[rev-vdW-DF2] HgTa₃ (Pm3̄n, #223): volume = 18.3 Å³ per atom
[HSE06 hybrid DFT] Ga₂InAsSb₂ (P3m1, #156): lowest optical phonon at the zone centre (negative if imaginary) = 38.17 cm⁻¹
[MACE-MPA-0 (machine-learned potential)] SnCdNa₂Se₃S (P1, #1): shear modulus (Hill average) = 7.81 GPa, Young's modulus (Hill average) = 21.38 GPa, highest zone-centre vibration of the computed cell = 304.6 cm⁻¹, energy of mixing from Na2CdSnS4 and Na2CdSnSe4 in the I-4 structure = -0.488 meV/atom, Poisson's ratio (Hill average) = 0.368, longitudinal speed of sound in a polycrystal = 3.180 km/s
[GGA-PBEsol] HfNa₂Cl₄Br₂ (I4/m, #87) (remark: without LO-TO splitting): highest zone-center phonon frequency = 302 cm⁻¹
[r2SCAN meta-GGA] Mg₃Pt₂Rh (P4/mmm, #123): density = 10.36 g/cm³, mean distance to the nearest neighbour = 2.686 Å, lattice constant a = 3.125 Å, lattice constant c = 9.289 Å, mean distance from the Pt site to its 14 nearest neighbours = 2.888 Å
[GGA-PBEsol] Ni2Si (P4/nmm): formation energy = -0.55 eV per atom [observed: Ni2Si (anti-PbCl2 type, low-temperature form, Pnma): formation enthalpy = -132 kJ/mol (298 K)]
[PET-OMat-S (machine-learned potential)] Ni₂Zr₂Ca (I4/mmm, #139): lowest optical phonon at the zone centre (negative if imaginary) = 114.8 cm⁻¹
[GGA-PBEsol] HfNiBi (F-43m): volume = 19.7 Å³ per atom
[DFT-LDA] ZrAl₂N₂ (R3̄m, #166) (remark: doubtful: it includes the strain energy of another functional's geometry): formation energy = -1.32 eV per atom
[r2SCAN meta-GGA] Pd₃VSc₂ (P2/m, #10): lattice constant a = 4.450 Å, lattice constant b = 3.374 Å, lattice constant c = 7.112 Å, density = 7.542 g/cm³, mean distance to the nearest neighbour = 2.762 Å, mean distance from V to its 8 nearest neighbours = 2.812 Å
[GGA-PBEsol] Hg4SSeTe2 (P3m1): formation energy = -0.14 eV per atom
[r2SCAN meta-GGA] Ir₅W (Cmmm, #65): density of states within about 0.2 eV of the Fermi level = 0.609 states/eV per atom
[GGA-PBEsol] AlMn (Pm3̄m, #221), +2% biaxial strain in the (111) plane (remark: without LO-TO splitting): highest zone-center phonon frequency = 360 cm⁻¹
[PET-OMAD-S (machine-learned potential)] V₃Te (Pm3̄n, #223): formation energy = -0.22 eV per atom
[SOGGA11] RhLi₂O₂F (P3̄m1, #164): volume = 8.7 Å³ per atom
[GGA-PBEsol] TlCo₃Mn₂ (Cmmm, #65): density of states within about 0.2 eV of the Fermi level = 0.809 states/eV per atom, spin polarisation near the Fermi level = 30.16 %, shear modulus (Hill average) = 78.45 GPa, Young's modulus (Hill average) = 206.0 GPa, largest spin moment on one atom = 2.828 μB, Poisson's ratio (Hill average) = 0.313
[PET-OMat-S (machine-learned potential)] Zn3In (P63/mmc): formation energy = 0.08 eV per atom
[r2SCAN meta-GGA] CdPb₃STe₃ (R3m, #160): formation energy = -0.52 eV per atom
[HSE06 hybrid DFT] Sc₆Y₂C (Fm3̄m, #225), on the lattice of Y2Sc6O: density of states within about 0.2 eV of the Fermi level = 1.097 states/eV per atom
[PET-OMat-S (machine-learned potential)] Sc6Ir3NiPd2 (Cmmm): transverse speed of sound in a polycrystal = 2.409 km/s, elastic Debye temperature = 311.3 K
[GGA-PBEsol] Pt₂BaBAs (I4mm, #107): volume = 19.5 Å³ per atom
[GGA-PBEsol] ordered ScTe₀.₅Se₁.₅ (P1, #1), -1.5% biaxial strain in the (010) plane: energy relative to the unstrained cell = 2.415 meV/atom, mean in-plane stress, positive in tension = -1.037 GPa
[HSEsol] TiCr2 (Fd-3m), +1.5% biaxial strain in the (001) plane: volume = 12.8 Å³ per atom [observed: unstrained TiCr2 (P63/mmc): volume = 14.05 Å³/atom (diffraction)]
[HSE06 hybrid DFT] Ba₄SbI₄Cl (Immm, #71): formation energy = -1.99 eV per atom